Calculated properties

1. Ga3Ir3NbTa2 [Amm2], ordered Amm2 structure with 0% unlike-atom pairs: GGA-PBEsol D(E) averaged from about 0.4 eV below to about 0.4 eV above E_F 0.374 states/eV per atom
2. B1 CdTe, uniaxial strain ∥ [001]: -0.8%: r²SCAN D_calc 7.105 g/cm3, mean distance to the closest neighbouring atom 3.018 Å, shortest center-to-vertex distance in the Te coordination polyhedron 3.018 Å, largest Te–ligand distance in the first coordination shell 3.048 Å, average transverse strain 0.208 %; vs expt.: unstrained CdTe (phase not stated): density = 5.87 g/cm³ (4 K)
3. In3AlN2P2 [Cm]: r²SCAN calculated bandgap 0.00 eV
4. PbCuHf [P63/mmc]: HSE calculated bandgap 0.00 eV
5. Ta3NbC4 [Fmm2]: HSE average volume per atom 11.4 Å³ per atom
6. CdRb4As2 [R-3m], constrained to the K4CdAs2 lattice: GGA-PBEsol hole effective mass m_h* harmonically averaged over directions 1.469 m_0, isotropic shear modulus μ (Hill approximation) 7.48 GPa, Young's modulus (Voigt–Reuss–Hill average) 20.17 GPa, elastic constant C11 34.63 GPa, elastic constant C12 17.02 GPa
7. Ru3NbTaCa [I4/mmm]: vdW-DF-cx calculated bandgap 0.00 eV
8. Zn3Sb2 [C2/m], biaxially strained by -1.2% in the (010) plane: LDA D(E) averaged from about 0.2 eV below to about 0.2 eV above E_F 0.039 states/eV per atom, strain-induced change in total energy 2.434 meV/atom, average of the two in-plane principal stresses (tension taken as positive) -1.405 GPa
9. ZnV2O4 [I41/amd], +3% biaxial strain in the (001) plane: SOGGA net spin moment 0.00 μ_B/atom
10. Rb2TeO2F4 [I4/m], -0.75% uniaxial strain along [100]: HSE calculated minimum direct band gap 5.383 eV, median energy of optical transitions 14.93 eV, strain-induced change in total energy 0.133 meV/atom, σ (uniaxial, tension positive) -0.102 GPa
11. LuYH2O2S2 [Pm], biaxially strained by -1.2% in the (001) plane: DSH calculated minimum direct band gap 4.905 eV, median energy of optical transitions 8.820 eV
12. Pt4HfScSi2 [Amm2]: HSE formation energy per atom -1.28 eV/atom
13. Sr2LaO3F [P4/nmm]: CAM-B3LYP calculated bandgap 6.15 eV
14. Y6WO12 [R-3], +2% uniaxial strain along [0001], other dimensions held: GLLB-SC calculated minimum direct band gap 5.294 eV
15. C4H10N2O4 [Pccn]: HSE06+D3(BJ) calculated bandgap 7.02 eV
16. Al6N5Sb [R3]: vdW-DF2 Debye temperature from elastic constants 631.9 K
17. Ti4GeC2P [P-6m2]: r²SCAN calculated bandgap 0.00 eV
18. C4H8N10O8 [P-1], +1.6% (010) biaxial strain, out-of-plane dimension fixed: r2SCAN+D3(BJ) (remark: doubtful) CBM effective mass 4.85 m_0
19. TaLaBa2O6 [C2/m], uniaxial strain ∥ [100]: +0.5%: r²SCAN a-axis length 10.59 Å, b lattice parameter 6.089 Å, length of lattice vector c 6.174 Å, D_calc 7.069 g/cm3, mean distance to the closest neighbouring atom 2.181 Å, shortest center-to-vertex distance in the La coordination polyhedron 2.382 Å
20. MgCoHf2 [F-43m]: BEEF-vdW average volume per atom 18.3 Å³ per atom
21. Nb8Ru [I4/mmm]: LDA D(E) averaged from about 0.2 eV below to about 0.2 eV above E_F 0.966 states/eV per atom
22. AgScLu2O6 [P-1]: r²SCAN threshold energy for strong absorption (10 per micrometer) 1.859 eV, reflectance at 589 nm 27.44 %, real refractive index (589 nm) 2.963, extinction coefficient at 589 nm 0.792, real refractive index (193 nm) 2.180, extinction coefficient at 193 nm 0.635
23. Bi2S3 [P31c], +0.8% biaxial strain in the (0001) plane: r²SCAN average volume per atom 27.1 Å³ per atom; vs expt.: unstrained Bi2S3 (Pnma): volume = 25.11 Å³/atom (diffraction)
24. Ga4Al3N4As3 [Imm2]: GGA-PBEsol formation energy per atom -0.49 eV/atom